{"compound": "rhombohedral LaFeO3", "space_group": "R-3c", "method": "WC", "remark": "doubtful: it includes the strain energy of another functional's geometry", "formation energy from the elements [eV per atom]": -2.54, "experiment": "LaFeO3 (Pnma): formation enthalpy = -1351 kJ/mol (compiled experimental thermochemistry)"}
{"compound": "Ti4InSn", "space_group": "P-6m2, no. 187", "method": "r2SCAN", "D(E) averaged from about 0.4 eV below to about 0.4 eV above EF [states/eV per atom]": 0.933}
{"compound": "La3Zn2Ga", "space_group": "P4/mmm, no. 123", "system": "silver substituting for zinc, 1 out of 8", "method": "r2SCAN", "D(E) averaged from about 0.4 eV below to about 0.4 eV above EF [states/eV per atom]": 0.860}
{"compound": "Cs2TaBr6(0001)", "space_group": "P-3m1, no. 164", "system": "film thickness 12.5 Å", "method": "WC", "surface formation energy [J m-2]": 0.05}
{"compound": "Zr3US4Se4", "space_group": "Pm, no. 6", "method": "PBEsol", "ρ_calc [g/cm3]": 6.946, "average nearest-neighbor distance [Å]": 2.709, "cell parameter a [Å]": 7.106, "cell parameter along the b axis [Å]": 3.858, "unit-cell parameter c [Å]": 8.335, "β (conventional cell) [deg]": 90.32}
{"compound": "khatyrkite (Al2Cu)", "method": "PBEsol", "D(E) averaged from about 0.4 eV below to about 0.4 eV above EF [states/eV per atom]": 0.343}
{"compound": "K2TlInO4", "space_group": "P2/m, no. 10", "method": "r2SCAN", "cell parameter a [Å]": 5.861, "cell parameter along the b axis [Å]": 3.375, "unit-cell parameter c [Å]": 6.408}
{"compound": "RbSnCl3", "space_group": "Amm2", "method": "PET-OMat-S (machine-learned potential)", "remark": "doubtful: it relaxed to a cell whose proportions differ from the given one's by over 8%", "lowest zone-center optical phonon frequency (negative if imaginary) [1/cm]": -59.55}